1. GdV intermetallic in Cmcm, no. 63: r2SCAN average volume per atom 24.2 A^3/atom
2. aluminum bismuth phosphide (Al$_5$BiP$_4$) in Cc, no. 9: r²SCAN+rVV10 average volume per atom 22.2 A^3/atom
3. magnesium vanadium oxide (Mg$_3$VO$_4$) in Pm$\bar{3}$m, no. 221: r2SCAN average volume per atom 9.5 A^3/atom
4. MoFe$_3$Au$_3$ZnSn in P4/nmm, no. 129: r2SCAN average volume per atom 16.0 A^3/atom
5. strontium copper oxide (SrCu$_4$O$_3$) in Cm, no. 8: r2SCAN average volume per atom 13.9 A^3/atom
6. GaAsO$_4$ (gallium arsenate) in P2$_1$/c, no. 14: r²SCAN+rVV10 average volume per atom 9.4 A^3/atom [experiment: GaAsO4 (P3121): volume 13.63 Å³/atom (293 K, diffraction)]
7. FeMoF6 in P4122: r²SCAN+U average volume per atom 19.1 A^3/atom
8. BaSr$_2$Ti$_2$VN$_6$ in P2$_1$/m, no. 11: PBEsol average volume per atom 14.4 A^3/atom